{"formula": "Y2AuGe", "sg": "#38", "xc": "DFT (PBEsol)", "bulk modulus [GPa]": 88}
{"formula": "RaSnO3", "sg": "#221", "xc": "DFT (PBEsol)", "bulk modulus [GPa]": 146}
{"formula": "CaMg2Sb2O8", "sg": "#147", "xc": "DFT (PBEsol)", "bulk modulus [GPa]": 72}
{"formula": "PbV2O6 (lead metavanadate)", "sg": "#162", "xc": "DFT (PBEsol)", "bulk modulus [GPa]": 105, "experimental value": "PbV2O6 (Pnma): bulk modulus = 86.1 GPa (synchrotron powder X-ray diffraction under pressure in neon)"}